Task: estimate the GFN1-xTB (tight binding) result for C₅GeSi₆ [P3m1].
Answer: mean atomic volume 13.4 A^3/atom

Q: What does PET-OMAD-S+D3(BJ) (machine-learned potential) give for NaLiNb2O6 [R3]?
A: The mean atomic volume is 11.5 A^3/atom.

Task: estimate the PBEsol result for Ge₂Sb₂Se₅ [Cm].
Answer: mean atomic volume 25.2 A^3/atom

Task: estimate the PBE result for CrP₄Rb₇ [Pmn2₁].
Answer: mean atomic volume 35.3 A^3/atom

Task: estimate the PBEsol result for N₈NbTi₇ [C2/m] (-2% strain applied along the [100] axis).
Answer: mean atomic volume 9.4 A^3/atom

Q: What does PBEsol give for MgO₃Zn₂ [Cmc2₁] (-2% strain applied along the [010] axis)?
A: The mean atomic volume is 11.8 A^3/atom.

Q: What does PBE give for CrB-type GaNd (-1% biaxial strain parallel to (010))?
A: The mean atomic volume is 26.6 A^3/atom.
Experiment gives unstrained GaNd (Cmcm) a volume of 26.04 Å³/atom (diffraction).

Task: estimate the LDA result for alpha-NaS [P-62m] (at 2 GPa).
Answer: mean atomic volume 20.0 A^3/atom
Experimentally, NaS (R-3m) at ambient pressure has a volume of 26.23 Å³/atom (diffraction).

Task: estimate the PBEsol result for GeO₇SiY₂ [Cm] (+2% strain applied along the [001] axis).
Answer: mean atomic volume 13.6 A^3/atom

Q: What does PBE+U give for AgHgVF6 [P-31c]?
A: The mean atomic volume is 15.2 A^3/atom.

Q: What does CHGNet 0.3.0 (machine-learned potential) give for beta-iron monoboride?
A: The mean atomic volume is 8.0 A^3/atom.
When it is measured, the volume is 8.23 Å³/atom (300 K, diffraction).

Q: What does optB88-vdW give for HfS₂Se₂Sn [P3m1]?
A: The mean atomic volume is 24.8 A^3/atom.

Q: What does CHGNet 0.3.0 (machine-learned potential) give for yttrium orthotantalate (YTaO₄) [P2₁] (+0.5% biaxial strain parallel to (010))?
A: The mean atomic volume is 12.4 A^3/atom.
In experiments on unstrained YTaO4 (P2/c), the volume is 12.22 Å³/atom (diffraction).

Q: What does LDA give for marcasite-type ruthenium diantimonide [Pnnm]?
A: The mean atomic volume is 21.1 A^3/atom.
Experimentally, it has a volume of 21.05 Å³/atom (diffraction).

Q: What does PBE+U give for FeGe₂K₂O₆ [C222₁]?
A: The mean atomic volume is 16.8 A^3/atom.

Q: What does PBEsol give for N₂P₂Si₃ [P2₁/m]?
A: The mean atomic volume is 14.3 A^3/atom.

Q: What does PBE give for IrPd₃Si₄ [Pm]?
A: The mean atomic volume is 14.9 A^3/atom.

Task: estimate the rigid-ion Morse (force field) result for γ-lithium metaaluminate.
Answer: mean atomic volume 10.0 A^3/atom
Experiment gives it a volume of 10.43 Å³/atom (345 K, diffraction).

Task: estimate the PBEsol result for CuGaPt [F4̄3m].
Answer: mean atomic volume 15.4 A^3/atom

Q: What does LDA give for LaAlO3 [I4/mcm]?
A: The mean atomic volume is 10.5 A^3/atom.
In experiments on LaAlO3 (Pm-3m), the volume is 11.11 Å³/atom (diffraction).

Task: estimate the PBE result for cubic perovskite lead zirconium oxide.
Answer: mean atomic volume 14.8 A^3/atom
Measurements on PbZrO3 (Pbam) find a volume of 14.25 Å³/atom (300 K, diffraction).

Task: estimate the PBE result for paraelectric lithium metaniobate.
Answer: mean atomic volume 10.9 A^3/atom
Measurements on it find a volume of 10.29 Å³/atom (diffraction).

Q: What does SevenNet-l3i5 (machine-learned potential) give for Sr2MnFeO6 [Fm-3m] (at 7.5 GPa)?
A: The mean atomic volume is 11.3 A^3/atom.

Q: What does SevenNet-0 (machine-learned potential) give for CrCuTe₂ [P4̄m2]?
A: The mean atomic volume is 28.0 A^3/atom.